Cr2SeSBr2 (space group Pmm2); r²SCAN+rVV10 (remark: the magnetic order is undecided); largest atomic moment 2.90 μB; magnetisation 0.51 T; lead of parallel spins over the best other order 0.0 meV per magnetic atom
CeRuBN (space group P4/nmm); DFT-r2SCAN; largest atomic moment 0.69 μB; magnetisation 0.18 T; size of the spin polarisation at Fermi level 53 %
BaHoCo2O6 (space group R3); DFT-PBEsol (remark: 4f moments left out); largest atomic moment 1.45 μB; magnetisation 0.40 T; size of the spin polarisation at Fermi level 76 %; lead of parallel spins over the best other order 18 meV per magnetic atom
TiIr3B (space group Pm-3m); DFT-r2SCAN (remark: the magnetic order is undecided); largest atomic moment 0.34 μB; magnetisation 0.00 T; size of the spin polarisation at Fermi level 0.0 %; lead of parallel spins over the best other order -2 meV per magnetic atom
Mn8Be3B6 (space group Cmmm); DFT-r2SCAN; largest atomic moment 3.20 μB; magnetisation 1.45 T; size of the spin polarisation at Fermi level 1 %; lead of parallel spins over the best other order 5 meV per magnetic atom
VO(OH)2 (space group Ima2); r²SCAN+rVV10; largest atomic moment 0.69 μB; magnetisation 0.00 T; lead of parallel spins over the best other order -10 meV per magnetic atom
YCo3B2 (space group P6/mmm); DFT-r2SCAN; largest atomic moment 0.62 μB; magnetisation 0.00 T; size of the spin polarisation at Fermi level 0.0 %; lead of parallel spins over the best other order -16.2 meV per magnetic atom
C15 ZrV2; DFT-r2SCAN (remark: the magnetic order is undecided); largest atomic moment 1.18 μB; magnetisation 0.00 T; size of the spin polarisation at Fermi level 0.0 %; lead of parallel spins over the best other order -35 meV per magnetic atom
CrP (space group Pnma); DFT-r2SCAN; largest atomic moment 2.32 μB; magnetisation 0.00 T; size of the spin polarisation at Fermi level 0.0 %; lead of parallel spins over the best other order -70 meV per magnetic atom
Ba2Mo3N7 (space group P-421m); DFT-r2SCAN (remark: the magnetic order is undecided); largest atomic moment 0.25 μB; magnetisation 0.05 T; size of the spin polarisation at Fermi level 80 %
LiUSiO5 (space group Pnma); DFT-r2SCAN; largest atomic moment 0.89 μB; magnetisation 0.00 T; lead of parallel spins over the best other order -4 meV per magnetic atom
V2B2C (space group R-3m); DFT-r2SCAN; largest atomic moment 0.39 μB; magnetisation 0.00 T; size of the spin polarisation at Fermi level 0.0 %; lead of parallel spins over the best other order -6 meV per magnetic atom
BaCrTe2 (space group Cmcm); r²SCAN+rVV10; largest atomic moment 3.57 μB; magnetisation 0.00 T; lead of parallel spins over the best other order -127.8 meV per magnetic atom
CeThRu4B4 (space group F222); DFT-r2SCAN; largest atomic moment 0.69 μB; magnetisation 0.05 T; size of the spin polarisation at Fermi level 51 %
KCdSn (space group P63/mmc); r²SCAN+rVV10; largest atomic moment 0.17 μB; size of the spin polarisation at Fermi level 19 %
NaCrTe2 (space group P-3m1); r²SCAN+rVV10 (remark: the magnetic order is undecided); largest atomic moment 3.19 μB; magnetisation 0.00 T; lead of parallel spins over the best other order -1 meV per magnetic atom [expt.: saturation moment per atom = 0.65 μB (single crystal, in a saturating field, 2 K, SQUID magnetometry)]